Simulation summary

GGA-PBE predicts that tetragonal ordered MgS₀.₂₅Te₀.₇₅ (No. 115) ((001) in-plane biaxial strain of +1.5%) has a volume per atom of 31.4 A^3/atom.

In the lab, ZnSO4 (Pnma) at ambient pressure shows a volume of 11.48 Å³/atom (diffraction). vdW-DF-cx predicts that cubic ZnSO₄ (No. 216) (under 4.5 GPa) has a volume per atom of 18.9 A^3/atom.

MACE-MPA-0 (machine-learned potential) gives monoclinic TiMoAl₄ (No. 13) a volume per atom of 15.4 A^3/atom.

rev-vdW-DF2 gives hexagonal RuIr (No. 187) ((0001) in-plane biaxial strain of -1%) a volume per atom of 13.7 A^3/atom.

GGA-PBEsol gives rhombohedral YSc₃Al₃N₇ (No. 160) a volume per atom of 10.4 A^3/atom.

GGA-PBEsol gives tetragonal SrCu₂Sb₂ (No. 129) a volume per atom of 21.8 A^3/atom.

As measured, LiO4I (P21/c) has a volume of 14.40 Å³/atom (diffraction). SevenNet-0 (machine-learned potential) predicts that tetragonal LiO₄I (No. 88) has a volume per atom of 15.6 A^3/atom.

PET-MAD-S 1.6 (machine-learned potential) gives tetragonal ordered Mo₀.₅W₀.₅O₃ (No. 99) ((001) in-plane biaxial strain of +2.25%) a volume per atom of 14.4 A^3/atom.

In experiments on HfO2 (P21/c), the volume is 11.53 Å³/atom (diffraction). r²SCAN predicts that rutile HfO₂ (No. 136) has a volume per atom of 12.6 A^3/atom.

SevenNet-l3i5 (machine-learned potential) gives monoclinic Na₂Ag₃Cl₅ (No. 12) ((100) in-plane biaxial strain of -1%) a volume per atom of 22.4 A^3/atom.

In the lab, unstrained InBO3 (R-3c) shows a volume of 10.36 Å³/atom (296 K, diffraction). GGA-PBE gives calcite-type InBO3 (R-3c) (-1.5% biaxial strain in the (0001) plane) a volume per atom of 10.9 A^3/atom.

GGA-PBE predicts that monoclinic ScNbNi₂ (No. 6) ([001] axis strained uniaxially by -3%) has a volume per atom of 15.3 A^3/atom.

LDA gives cubic Sn₃Bi₂ (No. 224) a volume per atom of 36.4 A^3/atom.

MACE-MPA-0 (machine-learned potential) gives trigonal In₂NiSn (No. 156) (under 8 GPa) a volume per atom of 20.1 A^3/atom.

GGA-PBE gives orthorhombic Ho₂Pt₇NiSi (No. 38) a volume per atom of 17.9 A^3/atom.

Experimentally, unstrained LiH (Fm-3m) has a volume of 8.16 Å³/atom (diffraction). MACE-MPA-0 (machine-learned potential) predicts that NaCl-type LiH ([110] axis strained uniaxially by +3%) has a volume per atom of 8.2 A^3/atom.

EAM (force field) predicts that Fe3CoPtNi (P3m1) (-0.75% biaxial strain in the (0001) plane) has a volume per atom of 11.4 A^3/atom.

GGA-PBEsol predicts that rhombohedral ordered PbGe₀.₅Sn₀.₅ (No. 160) has a volume per atom of 34.4 A^3/atom.

GGA-PBE predicts that MgCdS2 (R3m) (-3% biaxial strain in the (10-10) plane) has a volume per atom of 24.1 A^3/atom.

r²SCAN predicts that rhombohedral Zn₃InAlO₆ (No. 160) ([0001] axis strained uniaxially by +1%) has a volume per atom of 11.5 A^3/atom.

r²SCAN predicts that trigonal Zn₃S₂Se (No. 156) has a volume per atom of 20.6 A^3/atom.

Experimentally, TiB2 (P6/mmm) has a volume of 8.59 Å³/atom (diffraction). r²SCAN gives hexagonal TiB₂ a volume per atom of 8.5 A^3/atom.

GGA-PBE predicts that CdZnO2 (R3m) (-1% biaxial strain in the (11-20) plane) has a volume per atom of 14.5 A^3/atom.

When unstrained La3InN (Pm-3m) is measured, the volume is 26.96 Å³/atom (diffraction). MACE-MPA-0 (machine-learned potential) predicts that inverse perovskite La₃InN ((001) in-plane biaxial strain of -2%) has a volume per atom of 26.1 A^3/atom.